Computed values

BaLaCuTe3 in Cmcm was studied in PBE, where its volume equals 34.0 Å³/atom. As measured, BaLaCuTe3 (Pnma) has a volume of 32.60 Å³/atom (diffraction).
MnMgO3 in R3c was studied in r2SCAN, where its volume equals 9.4 Å³/atom.
Within r2SCAN+rVV10, CoICl in Cc is found to have a density of 4.10 g/cm³, an energy above competing phases of 45 meV/atom and a cohesive energy of 3.21 eV/atom.
FeO2 in C2 was studied in r2SCAN+U, where its volume equals 11.6 Å³/atom. Experiment gives FeO2 (P1) a volume of 14.21 Å³/atom (diffraction).
Within r2SCAN, KCN in Imm2 is found to have a density of 1.59 g/cm³ and a cohesive energy of 4.79 eV/atom. In experiments on KCN (Fm-3m), the density is 1.55 g/cm³.
Within r2SCAN+U, MnMoCl6 in P1 (remark: the magnetic order is undecided) is found to have a net magnetic moment of 0.88 μB/atom.
EuBaLi2F6 in Fm-3m was studied in r2SCAN+U, with Eu²⁺ and U = 5 eV, where its position of the lowest empty 4f level by r2SCAN+U equals 14.3 eV and its position of the highest filled 4f level by r2SCAN+U equals 3.2 eV.
CaBeC2O6 in P-4 was studied in HSE06, where its calculated band gap equals 7.14 eV.
InHg6Gd in P6_3/mmc was studied in r2SCAN, where its calculated band gap equals 0.00 eV.
PdNaCs7P in Cmcm was studied in r2SCAN, where its formation energy equals -0.15 eV/atom.
Ta2ScRb2CsO8 in P-3m1 was studied in HSE06, where its calculated least direct gap equals 6.06 eV.
Within r2SCAN, RbMnReCl7 in P3m1 is found to have a magnetisation μ0M in r2SCAN of 0.00 T.
Within r2SCAN, OsGd2Ge in Amm2 is found to have a volume of 22.9 Å³/atom.
Within r2SCAN+U, LiFeO2 (lithium iron(III) oxide) in Pnnm is found to have an energy above competing phases of 78 meV/atom.
collinsite (Ca2Mg(PO4)2·2H2O) was studied in HSE06, where its net magnetic moment equals 0.00 μB/atom.
Within r2SCAN, Hg3O2Cl2 in P2_1/c is found to have a density of 8.43 g/cm³, an energy above competing phases of 9 meV/atom and a cohesive energy of 1.96 eV/atom. In the lab, Hg3O2Cl2 (P21/c) shows a density of 8.53 g/cm³ (black monoclinic).
TiSeBr in Pm was studied in r2SCAN, where its formation energy equals -1.34 eV/atom.
Within r2SCAN+U, MgMnCl4 in P2/c is found to have a formation energy of -1.89 eV/atom.
perovskite praseodymium cobaltite in Pnma was studied in r2SCAN+U, where its density equals 7.47 g/cm³ and its energy above competing phases equals -35 meV/atom. Experimentally, it has a density of 7.575 g/cm³ (perovskite, from unit-cell volume).
Cu2FeVO4 in P-1 was studied in r2SCAN+U, where its largest atomic moment equals 3.95 μB, its magnetisation equals 0.00 T and its lead of parallel spins over the best other order equals -38 meV per magnetic atom.
KZr3Te6 in R-3 was studied in r2SCAN, where its net magnetic moment equals 0.00 μB/atom.
Within r2SCANh, KNaN2O6 in R3m is found to have a net magnetic moment of 0.00 μB/atom.
UO2F2 (uranyl fluoride) in R-3m was studied in r2SCAN+rVV10, where its shear modulus equals 26 GPa and its Young's modulus equals 65 GPa.
Eu2SiO4 (europium orthosilicate) in C2/m was studied in PBE, where its volume equals 14.2 Å³/atom. Experiment gives Eu2SiO4 (Pnma) a volume of 14.10 Å³/atom (diffraction).
Within r2SCAN+U, Rb2KFeF6 in P21/c (remark: the magnetic order is undecided) is found to have a largest atomic moment of 4.10 μB, a magnetisation of 0.33 T and a lead of parallel spins over the best other order of 0.0 meV per magnetic atom.
PN2H (phospham) in P1 was studied in r2SCAN, where its static dielectric constant equals 4.2.
Within r2SCAN, VMoB4 in P21/m is found to have a shear modulus of 241 GPa and a Young's modulus of 568 GPa.
Within r2SCAN+rVV10, HfAg2Cl6 in P-31c is found to have a density of 4.60 g/cm³ and a cohesive energy of 3.83 eV/atom.
TiAg3LiTe4 in P-43m was studied in r2SCAN+rVV10, where its net magnetic moment equals 0.00 μB/atom.
GaMn2KO6 in Cmcm (transition: Curie) was studied in r2SCAN+U fit to orders, Monte Carlo, where its Curie temperature by the fit to orders equals 33 K.
BiCrO3 in Pnma (transition: Néel) was studied in r2SCAN+U fit to orders, where its mean-field Néel temperature by the fit to orders equals 121 K, its Curie-Weiss temperature by the fit to orders equals -119 K, its magnon bandwidth by the fit to orders equals 22 meV and its magnon speed by the fit to orders equals 7.9 km/s. Experiment gives BiCrO3 (C2/c) a Curie-Weiss temperature of -351 K (fit 250-400 K, Curie-Weiss fit).
Within r2SCAN+rVV10, CrMnTlO4 in P2_1/m is found to have a volume of 13.5 Å³/atom.